According to r2SCAN, W₂Ta₂CN₃ [Pmm2, #25] has a heat of formation of -0.6 eV/atom.
At the PET-MAD-S 1.6 (machine-learned potential) level, V3PdN [Pm-3m] shows a heat of formation of -0.7 eV/atom.
At the r2SCAN level, Mg8Sr3Er [P-4m2] shows a heat of formation of -0.1 eV/atom.
At the HSE06 level, CoGeSi [F4̄3m, #216] (remark: doubtful: it includes the strain energy of another functional's geometry) shows a heat of formation of -0.1 eV/atom.
Experimentally, SnPt (P63/mmc) has a formation enthalpy of -117.2 kJ/mol (298 K, direct calorimetry). According to HSE06, SnPt [P2₁3, #198] has a heat of formation of -0.4 eV/atom.
Measurements on MnB2 (P6/mmm) find a formation enthalpy of -94.14 kJ/mol (298 K). At the vdW-DF level, AlB2-type MnB₂ (remark: doubtful: it includes the strain energy of another functional's geometry) shows a heat of formation of -0.3 eV/atom.
According to HSE06, CuB₂O₄ [C2/c, #15] (remark: not the ground state) has a heat of formation of -2.0 eV/atom.
According to BEEF-vdW, ordered Ta₀.₇₅Nb₀.₂₅AsO [P1, #1] has a heat of formation of -1.2 eV/atom.
According to WC, Nb₃W₅ [P4̄m2, #115] has a heat of formation of 0.2 eV/atom.
According to MACE-MPA-0 (machine-learned potential), PtIr₂Sc₄ [R3̄m, #166] has a heat of formation of -1.0 eV/atom.
According to r²SCAN-L, HfTiCAs [P6₃mc, #186] has a heat of formation of -1.0 eV/atom.
At the GAM level, ZnTi₂Hf [P4/mmm, #123] shows a heat of formation of 0.0 eV/atom.